[vdW-DF3-opt1] Cu₂SiSe₃ (No. 36) (remark: doubtful: it includes the strain energy of another functional's geometry): E_f = -0.24 eV per atom
[r2SCAN] RhGaO₄ (No. 109): volume = 10.2 Å^3/atom
[MACE-MPA-0 (machine-learned potential)] VW₄Si₃ (No. 140): lowest optical-branch frequency at the BZ center (negative for an imaginary mode) = 74.01 cm^-1
[HSE06] FeGe₂ (No. 136): calculated band gap E_g = 0.64 eV [lab value: FeGe2 (I4/mcm): band gap 0 eV (metallic, no gap)]
[AM05] Y₃RhPd₂InSn₂ (No. 38), (110)-oriented surface, thickness t = 5.3 Å (remark: doubtful: it includes the strain energy of another functional's geometry): surface energy γ = 1.52 J m-2
[PBEsol] zircon-type NdCrO₄: lattice parameter a = 7.246 angstrom, c-axis length = 6.304 angstrom, ρ = 5.223 g/cm^3, average distance from each atom to its closest neighbor = 1.805 angstrom, separation of the closest pair of atoms = 1.691 angstrom [lab value: a = 7.311 Å (powder, X-ray Rietveld refinement)]
[MACE-MPA-0 (machine-learned potential)] NaAg₂Cl₃ (No. 139), (110)-oriented surface, thickness t = 11.0 Å: surface energy γ = 0.14 J m-2
[PBEsol] Ga₂Al₂NP₃ (No. 160), neutral aluminum-on-phosphorus antisite (Al_P) (next to 3 Al and 1 Ga), 32-atom host supercell (remark: doubtful: the moment doesn't fit the electron count, so bands are partly filled on this k-mesh): net μ_spin per cell = 0.656 μ_B, largest atomic spin magnetic moment = 0.092 μ_B
[r2SCAN+rVV10] Ni2Si (Pmmn): volume = 10.7 Å^3/atom [lab value: Ni2Si (P63/mmc): volume 10.22 Å³/atom (diffraction)]
[PBEsol] Ti₂TaGe₆ (No. 21): volume = 15.6 Å^3/atom
[HSE06] Fe3Pt2Ni5 (P4/mmm), (110) surface, 3.7 Å film (remark: doubtful: the run may have ended in a false, metastable or unconverged electronic or spin state): net magnetization = 1.50 μB per atom
[LDA] ordered In₀.₂₅Ga₀.₇₅Te₀.₇₅S₀.₂₅ (No. 156), neutral indium-on-sulfur antisite (In_S), 32-atom cell, chemical potentials of the pure elements (remark: doubtful: it includes the strain energy of another functional's geometry): defect formation enthalpy ΔH_f = 2.72 eV
[rev-vdW-DF2] Ca₂MgIn₆ (No. 164), (101̄0)-oriented surface, thickness t = 11.1 Å: calculated band gap E_g = 0.00 eV
[rVV10] orpiment (As₂S₃) (No. 14), cadmium substitutional on arsenic (Cd_As) (site 2 of 2), 1 out of 16: net μ_spin per cell = 1 μ_B, largest atomic spin magnetic moment = 0.259 μ_B
[r2SCAN] YbPb (No. 123), (110)-oriented surface, thickness t = 10.0 Å (remark: doubtful): average distance from each atom to its closest neighbor = 3.357 angstrom, z_max − z_min of the slab's atomic positions = 7.649 angstrom, separation of the closest pair of atoms = 3.353 angstrom
[PET-OMat-S (machine-learned potential)] Y₂CoZn (No. 225), neutral zinc-on-yttrium antisite (Zn_Y), 32-atom cell, chemical potentials of the pure elements: defect formation enthalpy ΔH_f = 1.08 eV
[SevenNet-l3i5 (machine-learned potential)] CrRh₅ (No. 65): lowest optical-branch frequency at the BZ center (negative for an imaginary mode) = 95.21 cm^-1
[r2SCAN] SnGe₈C (No. 160), (112̄0)-oriented surface, thickness t = 5.9 Å: surface energy γ = 0.67 J m-2
[r2SCAN] β-Ge3N4 (P63/m), Cu substituting for Ge, 1 in 18: substitutional energy = 4.84 eV
[r2SCAN+SOC] Au₂GaTe₃ (No. 9), (010)-oriented surface, thickness t = 19.7 Å: density of states within about 0.2 eV of the Fermi energy = 0.441 states/eV per atom
[GAM] triclinic CuWO₄ (No. 2), nickel substitutional on tungsten (Ni_W), 1 out of 4 (remark: not the ground state; doubtful: the moment doesn't fit the electron count, so bands are partly filled on this k-mesh): net μ_spin per cell = 3.842 μ_B, largest atomic spin magnetic moment = 0.638 μ_B
[MGGAC] Al₃AsSb₂ (No. 186), (101̄0)-oriented surface, thickness t = 7.3 Å: electron affinity = 3.82 eV
[PBEsol] ordered Mg₀.₂Hg₀.₄Zn₀.₄Se (No. 119): calculated band gap E_g = 0.37 eV
[r2SCAN] K₂TcF₆ (No. 147), sodium substitutional on potassium (Na_K), 1 out of 6: lattice parameter a = 5.714 angstrom, c-axis length = 4.539 angstrom, mean distance between the dopant and its 12 nearest neighbours = 2.876 angstrom, relative change in volume per atom = -1.767 %
[HSE06] CoCu (R-3m), (11-20) surface, 3.7 Å film (remark: doubtful: it includes the strain energy of another functional's geometry): surface energy γ = 1.66 J m-2
[PBEsol] ordered Mg₀.₂₅Cd₀.₅Zn₀.₂₅S (No. 160), (112̄0)-oriented surface, thickness t = 8.0 Å: surface energy γ = 0.45 J m-2
[PBEsol+U] BaMnAs₂O₈ (No. 12) (remark: not the ground state): largest atomic spin magnetic moment = 2.982 μ_B
[r2SCAN+SOC] Rh3IrGe4 (Pm), neutral Ge-on-Ir antisite, 32-atom cell, from the pure elements (remark: doubtful: it includes the strain energy of another functional's geometry): defect formation enthalpy ΔH_f = 1.30 eV
[r2SCAN] LaCu2AsP (Cmcm): As–neighbour distance averaged over the 4 closest atoms = 2.463 angstrom
[AM05] InGaP2 (R-3m), neutral In-on-P antisite (next to 1 P), 32-atom cell, from the pure elements (remark: doubtful: it includes the strain energy of another functional's geometry): defect formation enthalpy ΔH_f = 1.38 eV
[HSE06] VWN₂ (No. 156), neutral missing tungsten atom (Va_W) (site 1 of 3), 48-atom cell, chemical potentials of the pure elements (remark: doubtful: it includes the strain energy of another functional's geometry): defect formation enthalpy ΔH_f = 0.85 eV
[LDA] InSbSe₄ (No. 10), bromine substitutional on selenium (Br_Se) (next to 2 In, 1 Sb and 1 Se), 1 out of 16: substitutional energy = -1.12 eV